Simulation summary

K$_{6}$Cl$_{5}$Br (Cmmm, #65) was studied in PET-OMAD-S (machine-learned potential), where its formation energy from the elements equals -1.91 eV atom⁻¹.

Within DFT (PBEsol), TiSi$_{3}$C$_{3}$Sn (P3m1, #156) is found to have a net spin moment of 0.04 μB per atom.

Within SCAN, VO$_{2}$ (I4$_{1}$/amd, #141) (remark: doubtful: it includes the strain energy of another functional's geometry) is found to have a total energy with respect to the C2/m structure of 51.86 meV/atom.

Within rev-vdW-DF2, Sc2Ge2Te5 (P-3m1) (+0.8% biaxial strain in the (0001) plane) is found to have a strain energy of 0.867 meV/atom and an avg. in-plane stress (+ = tension) of 0.643 GPa.

Within LAK, zincospiroffite (Zn$_{2}$Te$_{3}$O$_{8}$) (ε$_{biax}$ = +3% in the (001) plane) (remark: doubtful) is found to have an effective mass of electrons of 1.08 m0.

Mn2FeNi3 (Pmmm) (+2.25% shear strain between [010] and [100]) was studied in PET-OMat-S (machine-learned potential), where its strain energy equals 1.892 meV/atom and its shear stress component equals 2.266 GPa.

PbWO5 (Pm) was studied in DFT (PBEsol) (remark: doubtful), where its hole effective mass (harmonic mean over directions) equals 1.996 m0.

Experiment gives PbF2 (Fm-3m) a highest zone-centre phonon of 257 cm⁻¹ (300 K, Raman scattering). fluorite-type PbF$_{2}$ was studied in DFT (PBE) (remark: without LO-TO splitting), where its highest phonon wavenumber at q = 0 (without LO–TO splitting) equals 238 cm-1.

Sc6InN7 (Immm) (at 3 GPa) was studied in DFT-LDA, where its largest N–ligand distance in the first coordination shell equals 2.290 angstrom and its relative volume change equals -1.304 %.

Within DFT (PBEsol), Sr$_{2}$ZrTiO$_{6}$ (P4/mmm, #123) (remark: without LO-TO splitting) is found to have a highest phonon wavenumber at q = 0 (without LO–TO splitting) of 774 cm-1.

Within DFT (PBEsol), NaPb$_{3}$ (P4/mmm, #123) is found to have a K$_{0}$ of 38 GPa.

Si$_{3}$P$_{4}$ (P6$_{3}$/m, #176) (at 3 GPa) was studied in HSE06+D3(BJ), where its theoretical minimum vertical band gap equals 0.599 eV.

CdAl2SnO6 (P-6m2) was studied in SevenNet-l3i5 (machine-learned potential), where its atomic volume equals 12.7 Å3/atom.

HfTi$_{2}$SiO$_{8}$ (Pm, #6) (uniaxial strain ε = +3% along [010]) was studied in DFT-LDA, where its strain energy equals 10.06 meV/atom and its uniaxial normal stress (compression negative) equals 10.57 GPa.

Within DFT (PBEsol), BaMg2Al2 (Cm) (remark: doubtful: it includes the strain energy of another functional's geometry) is found to have a formation energy from the elements of -0.09 eV atom⁻¹.

MgCo$_{2}$V$_{2}$O$_{8}$ (C2/m, #12) was studied in DFT (r2SCAN), where its net spin moment equals 0.46 μB per atom.

VW$_{7}$N$_{8}$ (P3m1, #156) (uniaxial strain ε = -0.75% along [0001]) was studied in PET-MAD-S 1.6 (machine-learned potential), where its strain energy equals 0.952 meV/atom and its uniaxial normal stress (compression negative) equals -3.886 GPa.

In2Ga4ScAlSe12 (P1) (+1.5% biaxial strain in the (010) plane) was studied in PBEsol0, where its theoretical minimum vertical band gap equals 2.058 eV.

When Se (P21/c) at ambient pressure is measured, the volume is 29.81 Å³/atom (299 K, diffraction). Within DFT (PBE), Se (C2/m, #12) (at 2 GPa) is found to have an atomic volume of 22.4 Å3/atom.

HgZn$_{7}$S$_{6}$Te$_{2}$ (P3m1, #156) was studied in DFT (PBEsol), where its atomic volume equals 22.1 Å3/atom.

Within RPBE, VMoN$_{2}$ (P4/mmm, #123) is found to have a DOS within ~0.2 eV of E$_{F}$ of 0.764 states/eV per atom, an average v$_{F}$ of 3.786 10⁵ m/s, a near-E$_{F}$ spin polarization of 14.01 % and a maximum site-projected spin moment of 1.134 μ_B.

WMo2Si6 (C222) (+3% biaxial strain in the (010) plane, other dimensions held) was studied in DFT (PBEsol), where its strain energy equals 38.98 meV/atom and its avg. in-plane stress (+ = tension) equals 14.92 GPa.

Ta$_{3}$WO$_{8}$ (P2/m, #10) was studied in DFT (PBE), where its DOS within ~0.4 eV of E$_{F}$ equals 0.389 states/eV per atom.

Within PET-MAD-S 1.6 (machine-learned potential), Zr$_{2}$NbCN$_{2}$ (Imm2, #44) is found to have an atomic volume of 12.0 Å3/atom.